compound  space group  system  measured  theory  result
ordered Cd₀.₅Zn₀.₅Se  P3m1  -  Cd0.5Zn0.5Se (alloy, F-43m): band gap = 2.1 eV (experimental value quoted from Adachi's 2009 compilation)  PBE+D3(BJ)  theoretical widest gap near the Fermi level 0.642 eV; theoretical gap between filled and empty levels 0.642 eV
Mg3ZnO4  R-3m  (11-20) surface, 4.5 Å film  -  r2SCAN  ionization potential 4.41 eV